First-principles data

Formula  Space group  Method  Cell volume per atom [A^3/atom]  experiment
Bi2InS4Cl  C2/m  SevenNet-l3i5 (machine-learned potential)  25.9  -
Mg₂YPd₄Al  R3̄m, no. 166  PET-OMat-S (machine-learned potential)  17.3  -
Zr₃AlSe  Cmcm, no. 63  HSE12s  21.3  -
D1a WNi₄  -  MACE-MPA-0 (machine-learned potential)  11.8  volume = 11.67 Å³/atom (diffraction)
Ba₂Sn₂S₅O  I4/mmm, no. 139  AM05  23.8  -
Ca₂Ag₂Al₃Ga₃  C2, no. 5  r2SCAN meta-GGA  19.9  -
SrZrO3  Pmc21  SevenNet-0 (machine-learned potential)  14.4  SrZrO3 (Pnma): volume = 13.79 Å³/atom (diffraction)
rock-salt CaO  Fm-3m  DFT (PBEsol)  13.5  volume = 13.91 Å³/atom (diffraction)
VO  R-3m  r2SCAN meta-GGA  8.7  VO (Fm-3m): volume = 8.74 Å³/atom (diffraction)
Hf5Fe4Zn  P4/mmm  r2SCAN meta-GGA  15.7  -
CeAu₄Zn₂  I4/mmm, no. 139  MACE-MPA-0 (machine-learned potential)  19.2  -
Ti₃Ru₂Cu  P4/mmm, no. 123  r²SCAN+SOC  14.4  -
BaPdLiZn  R3m, no. 160  HSE06 hybrid DFT  25.1  -
Ag4CuAl3  P2/m  r2SCAN meta-GGA  15.8  -
Cr₄AlTe₈  F4̄3m, no. 216  MACE-MPA-0 (machine-learned potential)  28.1  -
Sn₅Pb₃Se₈  Cm, no. 8  rev-vdW-DF2  27.8  -